| Compound | Symmetry | System | measured | Functional | Remark | Result |
|---|---|---|---|---|---|---|
| Al5N2P2Sb | R3m | - | - | SevenNet-0 (machine-learned potential) | - | K_0 77 GPa |
| B5AlN4P2 | R3 | - | - | DFT-PBEsol | - | strong optical absorption onset E_onset at 10 μm⁻¹ 3.074 eV; 589 nm reflectivity 24.91 %; refractive index at 589 nm 2.993; extinction coefficient at 589 nm 0.000; refractive index at 193 nm 2.898; extinction coefficient at 193 nm 1.680 |
| La4CuO7 | C2/m | 20 GPa | - | DFT-r2SCAN | - | d_max from La to its first coordination shell 2.674 angstrom; ΔV/V_0 -11.42 % |
| K4Ta3NbO12 | Im-3m | - | - | DFT-r2SCAN | - | atomic volume 12.8 Å³/atom |
| MgGa2HfO6 | R3 | - | - | DFT-HSE06 | - | atomic volume 10.5 Å³/atom |
| Ti5WCo4 | P4/mmm | - | - | DFT-PBEsol | - | atomic volume 13.2 Å³/atom |
| IrSn2 | Fm-3m | - | volume 21.22 Å³/atom (diffraction) | HSE12s | - | atomic volume 21.1 Å³/atom |
| Nb15In | Pm-3m | - | - | OFR2 | - | D(E) averaged from about 0.4 eV below to about 0.4 eV above E_F 1.127 states/eV per atom |
| InGaAl4Se6 | Cm | +3.38% shear strain between [010] and [001] | - | SCAN+rVV10 | - | computed energy gap 1.94 eV |
| Zr2InC MAX phase | - | - | density 7.1 g/cm³, a = 3.34, c = 14.91 Å (MAX phase) | DFT-r2SCAN | - | density 6.974 g/cm³; avg. NN distance r_NN 2.522 angstrom; a 3.363 angstrom; cell parameter along the c axis 15.04 angstrom; mean bond length between the In site and its 6 nearest neighbours 3.184 angstrom |
| Rb4IrO4 | C2/m | - | - | DFT-r2SCAN | doubtful | hole conductivity effective mass (directional harmonic mean) 7.679 m_0 |
| TiRuCoAl | Pmmm | - | - | DFT (LDA) | - | atomic volume 12.5 Å³/atom |
| Cu2In3Sn2 | C2/m | - | - | DFT-HSE06 | - | computed energy gap 0.00 eV |
| Na2GaH5 | P4/mmm | - | - | DFT-r2SCAN | - | m_e* 0.38 m_0 |
| Ag2ZnSiSSe3 | Cc | - | - | PET-OMAD-S (machine-learned potential) | - | highest Gamma-point phonon wavenumber of the calculated cell 472.2 cm⁻¹; E_rel (reference: Cm ordering, 67% unlike pairs) -7.054 meV per atom |
| Mg3Y4Co2 | P2/m | +1.5% uniaxial strain along [100], other dimensions held | - | DFT (LDA) | - | D(E) averaged from about 0.2 eV below to about 0.2 eV above E_F 0.867 states/eV per atom |